First-principles data

At the r2SCAN level, DyCu4Ga8 (I4/mmm, #139) shows a formation energy of -0.22 eV per atom.

According to r2SCAN+rVV10, V3WO4(AsO4)4 (P2) has a formation energy of -1.88 eV per atom.

According to r2SCAN, harmonic, Heusler PrAu2In has a lowest optical phonon at Γ (negative if imaginary) by r2SCAN of 64 cm⁻¹, a highest phonon at Γ without the LO shift by r2SCAN of 122 cm⁻¹, a lowest phonon among the waves that double the cell (negative if imaginary) by r2SCAN of -10 cm⁻¹, a most imaginary phonon (negative, or 0 if there is none) by r2SCAN of -10 cm⁻¹ and a top of the phonon spectrum by r2SCAN of 139 cm⁻¹.

At the r2SCAN level, Y3ZrRh4 (P4/mmm, #123) shows a volume of 19.4 Å³ per atom.

At the r2SCAN level, Sc2Rh3Ga (P-3m1, #164) shows a calculated band gap of 0.00 eV.

According to HSE06, 9R-barium metasilicate has a calculated band gap of 5.32 eV.

At the G0W0@r2SCAN level, SrSn2O3 (Pcca) shows a calculated excess of the least direct gap over the band gap by G0W0, before the exciton of 0.18 eV.

According to r2SCAN+rVV10, SiAs4Se8 (F-43m) has a shear modulus of 8 GPa and a Young's modulus of 23 GPa.

At the r2SCAN+rVV10 level, InGa2Te3 (C2/m) shows a shear modulus of 13 GPa and a Young's modulus of 33 GPa.

At the r2SCAN level, the (10-11) surface of Mg2Co3Si (P63/mmc) shows a work function of 3.72 eV.

According to rev-vdW-DF2, rhombohedral bismuth selenide (R-3m, #166) has a density of 7.47 g/cm³ and an energy above competing phases of -68 meV/atom. Experimentally, it has a density of 7.51 g/cm³ (298 K).

At the r2SCAN level, Tl4Nb4O13 (Pmma, #51) shows a net magnetic moment of 0.00 μB per atom.

At the RPBE against the same mixture relaxed again level, MoCoB (Pnma) (compare: mixture) shows an energy in RPBE above the mixture of its competing phases of -22 meV per atom.

At the r2SCAN+rVV10 level, a hydrogen interstitial (H_i) in GeAsTe2 (P4/mmm, #123) (remark: sensitive to the k-mesh) shows a binding energy of one added H atom of -0.65 eV.

At the r2SCAN+rVV10 level, the (010) face of TlCl (thallium chloride) (Cmcm, #63) shows a semilocal electron affinity of 2.85 eV and a semilocal ionisation energy of 5.44 eV.

According to r2SCAN, C40 vanadium disilicide (P6_422, #181) has an elongation of the equilibrium shape of 1.065, a flatness of the equilibrium shape of 1, a share of the equilibrium shape on its main form of face of 48 %, a mean surface energy of the equilibrium shape of 2.11 J/m², a formation energy of a 5 nm particle of -0.258 eV per atom and a sphericity of the equilibrium shape of 0.96.

At the r2SCAN level, CuNi3O6 (Cmmm, #65) shows an elongation of the equilibrium shape of 1.06.

At the r2SCAN level, Sc2NiSi (P2_1/m, #11) shows a density of 4.19 g/cm³, an energy above competing phases of 33 meV/atom, a cohesive energy of 5.05 eV/atom and a states at Fermi level of 0.19 per eV per atom.

According to r2SCAN+rVV10, TlNiS (I4_1/a, #88) has a bulk modulus of 43 GPa.

At the HSE06 level, BaAu2O4 (I4_1/a, #88) shows a calculated least direct gap of 3.12 eV and a calculated band gap with spin-orbit coupling of 3.02 eV.

According to r2SCAN, ZrFe15P64 (C2, #5) has a density of 4.19 g/cm³ and a cohesive energy of 3.95 eV/atom.

At the HSE06 level, Ba2Cu2Cd2S5 (C2/m, #12) shows a calculated least direct gap of 2.27 eV. In experiments on it, the band gap is 2.21 eV (UV-vis diffuse reflectance).

According to r2SCAN, MnCuAl2 (I4/mmm) has a density of 5.33 g/cm³, an energy above competing phases of 66 meV/atom, a cohesive energy of 3.79 eV/atom and a states at Fermi level of 0.44 per eV per atom.

According to r2SCAN, the (103) surface of Sr3AgZr4(AsO4)8 (P1) (remark: may be polar) has a surface energy of 0.60 J/m².

At the r2SCAN level, the Pd2In2Ga(01-11) surface (P-3m1, #164) (remark: on (01−11), S next to In, H to Pd) shows a barrier to splitting adsorbed H2S in r2SCAN of 0.31 eV and a transition-state energy for splitting H2S in r2SCAN of -0.035 eV.

According to an optimally tuned hybrid (PBE-based), dimorphite (tetraarsenic trisulfide) (Pnma, #62) has a tuned share of exact exchange at short range of 33.5 % and a spread of the Wannier function that it's tuned on of 4.23 Å².

At the r2SCAN level, LiNi3Si (Cmcm, #63) shows a volume of 10.3 Å³ per atom.

At the r2SCAN level, Ni48B15S (Cm) (no spin) shows a density of 8.44 g/cm³, a cohesive energy of 5.22 eV/atom and a states at Fermi level of 0.646 per eV per atom.

At the HSE06 level, Sn11MoO24 (Pmmm) shows a calculated band gap of 1.06 eV.

According to r2SCAN+U, a neutral oxygen vacancy defect (Vac_O) in SrNi2(PO4)2 (P-1, #2) (O-rich) has a formation energy of 4.66 eV.

At the PBEsol level, Ho2GaSi (P2_1/m, #11) shows a volume of 21.6 Å³ per atom.

At the r2SCAN level, the CuNi2O4(100) surface (Fd-3m, #227) shows a work function of 5.35 eV.